Calculations on Ge1 S3 Se1 Si1 in P1 with PBE (remark: doubtful) yield a hole mass (harmonic mean over directions) of 1.333 m_e.

With rev-vdW-DF2, we obtain for ordered Ge0.2Si0.8C in R3m a density of states within about 0.2 eV of the Fermi level of 0.168 states/eV per atom.

Calculations on a sheet of Mg2SnBr6 (+1.6% biaxial strain in its plane) with PBE yield an ionization energy of 6.3 eV.

With PBEsol, we obtain for Al1 Nb1 O6 Pb2 in P4/mmm (+3.6% biaxial strain parallel to (110)) a strain normal to the (110) plane of -2.400 %.

With r²SCAN, we obtain for Al6 As3 P1 Sb2 in P3m1 (under 4 GPa) a mean electron mass of 0.36 m_e.

With r²SCAN, we obtain for Ba1 Fe2 O6 Zr1 in P4/mmm a density of 6.365 g/cm³, a mean distance to the nearest neighbour of 2.051 Å, a lattice constant a of 3.868 Å, a lattice constant c of 7.608 Å and a mean distance from the Fe site to its 6 nearest neighbours of 1.938 Å.

Calculations on CdCl2-type CoCl2 with B3LYP yield a calculated band gap of 4.0 eV. Experimentally, it has an optical gap of 3.35 eV (single crystal, charge-transfer absorption edge).

Calculations on Cd2 In1 O6 V1 in C2/m with MACE-MPA-0 (machine-learned potential) yield a lowest optical phonon at the zone centre (negative if imaginary) of 46.46 cm⁻¹.

With LDA, we obtain for 2H-WSe2 a shear modulus (Hill average) of 43.32 GPa, a Young's modulus (Hill average) of 103.0 GPa, an elastic constant C11 of 212.2 GPa, an elastic constant C12 of 41.08 GPa and an elastic constant C13 of 12.54 GPa. Experimentally, WSe2 (P63/mmc) has a Young's modulus of 258.6 GPa (monolayer).

Calculations on MgZnO2 in P3m1 with PBE yield a lattice constant a of 3.279 Å, a lattice constant c of 10.54 Å, a density of 4.119 g/cm³, a mean distance to the nearest neighbour of 1.995 Å, a shortest distance from O to its first shell of neighbours of 1.984 Å and a longest distance from O to its first shell of neighbours of 2.011 Å.

Calculations on Ge2 Hf1 O8 Zr1 in I-4 with PBEsol yield an elastic constant C33 of 330.5 GPa, an elastic constant C44 of 76.22 GPa, a Poisson's ratio (Hill average) of 0.319, a longitudinal speed of sound in a polycrystal of 6.962 km/s, a transverse speed of sound in a polycrystal of 3.590 km/s and an elastic Debye temperature of 549.3 K.

With PBEsol, we obtain for Fe3N in P6322 (+1% biaxial strain in the (11-20) plane) a volume of 10 Å³/atom. Experiment gives unstrained Fe3N (P6322) a volume of 10.58 Å³/atom (diffraction).

With GFN1-xTB (tight binding), we obtain for C1 Ge3 Si3 Sn1 in Cm (-1% axial strain in the [100] direction) (remark: doubtful: the gap is so narrow that the bands may be crossed or inverted) a calculated smallest direct gap of 0.369 eV.

Calculations on AlBN2 in P3m1 (at 4 GPa) with LDA yield a static permittivity of 10.

Calculations on B4 W1 in Immm (-0.75% biaxial strain parallel to (001)) with PBE yield a calculated band gap of 0.0 eV.

Calculations on ordered Ta0.8Nb0.2C in I4/mmm (under 8 GPa) with PBE yield a change in volume of -2.365 %.

With r2SCAN+rVV10, we obtain for HfMoSe2Te2 in P3m1 a volume of 25 Å³/atom.

Calculations on Cd1 Mg1 O3 Zn1 in P3m1 with PBEsol (remark: doubtful) yield a hole mass (harmonic mean over directions) of 1.065 m_e.

With PBE, we obtain for O6 Pb1 Sr1 Ti2 in P4/mmm (remark: without LO-TO splitting) a top optical phonon of 690 cm-1.

Calculations on Al2 Ga1 Pt2 in P3m1 with PET-OMat-S (machine-learned potential) yield an elastic constant C44 of 66.30 GPa.

With rigid-ion Morse (force field), we obtain for O6 Si2 Sn1 in C2 (remark: without LO-TO splitting) a top optical phonon of 1009 cm-1.

Calculations on cubic SrHfO3 in Pm-3m with PBE yield a lowest optical phonon at the zone centre (negative if imaginary) of -39.76 cm⁻¹, a mean electronic relative permittivity of 4.291, a long-wavelength refractive index (mean over directions) of 2.071 and a birefringence (extraordinary less ordinary index) of 0.000.

With PBEsol, we obtain for rock-salt SnSb in Fm-3m (+1% uniaxial strain along [001]) (remark: without LO-TO splitting) a top optical phonon of 91 cm-1.

With PBE, we obtain for ordered In0.75Al0.25N in Cmmm a calculated smallest direct gap of 0.288 eV.

With MACE-MPA-0 (machine-learned potential), we obtain for Co6 Ta1 W1 in P-6m2 (remark: without LO-TO splitting) a top optical phonon of 266 cm-1.

With PBEsol, we obtain for C3 Nb1 Ta1 Ti1 in P-3m1 (P-3m1 atomic arrangement with 33% mixed pairs) a density of 9.299 g/cm³, a mean distance to the nearest neighbour of 2.191 Å, a lattice constant a of 3.114 Å and a lattice constant c of 15.21 Å.

Calculations on Bi1 In3 Ni8 in P-6m2 with PBE yield a volume of 15 Å³/atom.

With HSE06@PBE, we obtain for O6 Pb1 Sn2 Sr1 in P4mm a calculated band gap of 2.7 eV.

Calculations on Bi1 Sb1 Se3 in R3m with HSE06 yield a calculated smallest direct gap of 0.507 eV.

With LDA, we obtain for MnCoNi6 in P4/mmm (+1.6% biaxial strain in the (001) plane, other dimensions held) a density of states within about 0.2 eV of the Fermi level of 1.271 states/eV per atom, a spin polarisation near the Fermi level of -59.44 % and a largest spin moment on one atom of 3.256 μB.

With PBE, we obtain for Mg1 O8 Pb1 Pt6 in Pm-3 a volume of 13 Å³/atom.

Calculations on Ca1 Cu13 Gd2 Tl2 in R-3m with PBE+U yield a net moment of 0.8 μB/atom.